First-principles data

compound; space group; system; expt.; method; remark; result
GeSi3O8; Cmmm; neutral Si vacancy (site 2 of 2), 24-atom cell, from the pure elements; -; DFT (r2SCAN); -; defect formation energy 15.05 eV
α-PbO; P4/nmm; sheet, 3 layers; bulk PbO (P4/nmm): smallest direct gap = 2.84 eV (300 K, optical absorption); DFT (LDA); -; calculated smallest direct gap 1.946 eV
trigonal MoSSe; P3m1, trigonal; nanosheet, 2 layers; -; PBE+D3(BJ); -; cleavage energy 0.55 J/m²
orthorhombic ZrNiGe2; Pmn2_1, orthorhombic; (100) surface plane, 3.9 Å film; -; DFT (PBEsol); doubtful; density of states within about 0.2 eV of the Fermi level 0.460 states/eV per atom
orthorhombic In4GaAs5; Imm2, orthorhombic; (010) surface plane, 10.8 Å film; In0.8Ga0.2As (alloy, zinc blende, F-43m): band gap = 0.52 eV (film, 300 K, photoluminescence); hybrid DFT (HSE06); -; calculated band gap 1.18 eV
trigonal SiGe; P-3m1, trigonal; Ga_Si center (next to 4 Si), under -1.2% of biaxial strain in the (0001) plane, 25% Ga; -; DFT (PBEsol); -; calculated gap between filled and empty levels 0.000 eV
tetragonal LaAgSb2; P4/nmm, tetragonal; -; a = 4.394, c = 10.868 Å (tetragonal layered, single crystal, 240 K, single-crystal X-ray diffraction); DFT (PBEsol); -; "lattice constant a 4.377 Å; lattice constant c 10.65 Å; density 7.977 g/cm³; mean distance to the nearest neighbour 3.004 Å; shortest distance between two atoms 2.844 Å"
InGaAlAs3; Imm2; (010) surface, 8.2 Å film; -; PBE+D3; -; calculated band gap 1.00 eV
FeB-type HfSi; Pnma, orthorhombic; (100) surface plane, 6.8 Å film; -; DFT (LDA); -; density of states within about 0.2 eV of the Fermi level 0.454 states/eV per atom
Mg3ZnSi4O12; C2; -; -; DFT (PBEsol); -; bulk modulus 102 GPa
hexagonal ZrSSe; P6_3mc, hexagonal; -; -; DFT (r2SCAN); doubtful: it includes the strain energy of another functional's geometry; energy of formation -1.50 eV per atom
hexagonal GaS; P-6m2, hexagonal; nanosheet, 2 layers; -; r²SCAN+D3(BJ); -; "mean distance to the nearest neighbour 2.326 Å; height between the outermost atoms 12.35 Å; mean spacing of the layers 7.767 Å"
Nb2AlC MAX phase; P6_3/mmc, hexagonal; V_C⁰ center, 32-atom cell, from the pure elements; -; DFT (r2SCAN); -; defect formation energy 2.65 eV
Mo; -; (110) surface plane, 8.9 Å film; -; DFT (PBE); -; "mean distance to the nearest neighbour 2.664 Å; distance between the film's outermost nuclei 6.540 Å; shortest distance between two atoms 2.664 Å"
TiVO4; P-421m; -; -; PW91; -; net moment 0.17 μB per atom
orthorhombic Mo3WSi8; Immm, orthorhombic; (010) surface plane, 3.9 Å film; -; PET-OMAD-S (machine-learned potential); -; surface energy 2.43 J/m²
InAs; Pa-3; (001) surface, 11.1 Å film; InAs (phase not stated): electron affinity = 4.9 eV (vacuum-cleaved surface); WC; -; electron affinity 4.29 eV
Rh3Ir; Pmm2; -; -; RPBE; -; density of states within about 0.4 eV of the Fermi level 1.601 states/eV per atom
rhombohedral Pb2TeS; R-3m, rhombohedral; (11-20) surface plane, 6.5 Å film; -; optB88-vdW; -; work function 4.40 eV
hexagonal LuGaO3; P6_3/mmc, hexagonal; -; -; DFT (PBEsol); -; energy of formation -2.91 eV per atom
monoclinic HfZrO4; Pc, monoclinic; (010) surface plane, 10.1 Å film; -; PBE+rVV10L; doubtful: it includes the strain energy of another functional's geometry; surface energy 2.00 J/m²
trigonal AlBN2; P3m1, trigonal; (11-20) surface plane, 8.6 Å film; -; DFT (LDA); -; ionization potential 5.44 eV
trigonal Ga2AlP3; P3m1, trigonal; V_Al⁰ center (site 1 of 2), 36-atom cell, from the pure elements; -; rSCAN; doubtful: it includes the strain energy of another functional's geometry; defect formation energy 5.50 eV
N-phase NaNbO3; -; P_O center, 1 in 18; -; r²SCAN+D3(BJ)-ATM; -; "net spin moment of the cell 1 μB; largest spin moment on one atom 0.423 μB"
monoclinic HfNbSe4; P2/m, monoclinic; -; -; PBE+D3(BJ); -; density of states within about 0.2 eV of the Fermi level 0.427 states/eV per atom
In4Te2SeS; Pm; -; -; revPBE+D3(BJ); doubtful: it includes the strain energy of another functional's geometry; energy of formation -0.39 eV per atom
monoclinic SnGeSi4; Cm, monoclinic; In_Si center (site 3 of 8), 1 in 24; -; DFT (LDA); doubtful: it includes the strain energy of another functional's geometry; substitution energy 0.84 eV
monoclinic Ti6CN5; C2/m, monoclinic; -; -; DFT (r2SCAN); -; energy of formation -1.82 eV per atom
MgCdSSe; P3m1; -; -; DFT (r2SCAN); -; energy of formation -1.16 eV per atom
columbite TiO2; -; N_O center, 1 in 16; -; DFT (PBEsol); -; substitution energy 5.01 eV
rhombohedral CdZnSSe; R3m, rhombohedral; (11-20) surface plane, 4.1 Å film; Cd0.5Zn0.5S0.5Se0.5 (wurtzite, P63mc): band gap = 2.43 eV (film, 300 K, optical transmission); DFT (PBE); -; calculated smallest direct gap 2.260 eV
monoclinic Zr2Pt2Si3Ge; Pm, monoclinic; -; -; MACE-MPA-0 (machine-learned potential); -; "shear modulus (Hill average) 36.92 GPa; Young's modulus (Hill average) 99.20 GPa; highest zone-centre vibration of the computed cell 348.0 cm⁻¹; energy of mixing from ZrPtSi2 and ZrPtGe2 in the Pmn21 structure 10.46 meV/atom"